formula  symmetry  case  functional  remark  result  measured
ThB6  Pm-3m  -  r2SCAN meta-GGA  -  dω/dP of the highest-frequency Γ-point mode 9.12 cm⁻¹ per GPa; mode Grüneisen parameter γi for the highest zone-centre optical mode 1.39; pressure derivative of the highest Raman-active phonon frequency 9.12 cm⁻¹ per GPa; minimum Grüneisen parameter of zone-center modes above 50 cm⁻¹ 0.07; B (hydrostatic compression) 203 GPa; highest Γ-point phonon frequency without LO–TO splitting 1325 cm-1  -
CuBe  Cmcm  -  a learned potential, harmonic, on a structure that the potential relaxed and DFT didn't  -  lowest zone-center optical phonon frequency (MLIP, imaginary shown as negative) 146 cm-1; MLIP highest zone-center phonon frequency without the non-analytical correction 607 cm-1; lowest vibrational wavenumber among modes that double the unit cell (machine-learned force field, negative when imaginary) 83 cm-1; most negative phonon frequency (MLIP, 0 if no imaginary modes) 0 cm-1; maximum phonon frequency (machine-learning potential) 614 cm-1; average phonon frequency from a machine-learning interatomic potential 302 cm-1  -
K2LiBF6  Fm-3m  -  r2SCAN, of the electrons alone, at long wavelengths  -  refractive index (RI) 1.466; birefringence 0.000  -
NaPd2S3  P6_3mc  -  r2SCAN+rVV10  -  atomic volume 19.8 Å³ per atom  -
CsHoZnTe3  Cmcm  -  r2SCAN meta-GGA  -  atomic volume 36.6 Å³ per atom  volume = 35.31 Å³/atom (153 K, diffraction)
rhombohedral K2Sn2O3  -  -  HSE06 hybrid DFT  -  computed minimum direct band gap 1.64 eV  -
LiPo  P-6m2  -  r2SCAN+rVV10  -  net magnetic moment μ 0.00 μB/atom  -
Chevrel-phase BaMo6S8  -  wavelength: 555, thickness: 200  r2SCAN meta-GGA  -  flat-surface solar absorptance 64 %; T_vis (daylight, 200 nm thick film) 1 %; bandwidth of hyperbolic dispersion 0.00 eV; absolute reflectance anisotropy between polarizations at 555 nm 1 points  -
rutile-type RhO2  -  wavelength: 633, thickness: 200  PBEsol, for the best-conducting or the mean polarisation  above a zero of ε1 at 1.18 eV that is too damped to count  ħω_p of the lowest plasmon (most conductive polarisation or polarisation average) 9.27 eV  -
RaPbW2O8  C2  -  r2SCAN meta-GGA  -  net magnetic moment μ 0.00 μB/atom  -
Tl4SnTe3  I4/mcm  -  r2SCAN+rVV10  -  formation energy per atom -0.34 eV per atom  -
CsAgBr2  Cmcm  -  r2SCAN+rVV10  -  total (electronic + ionic) dielectric constant 7.7  -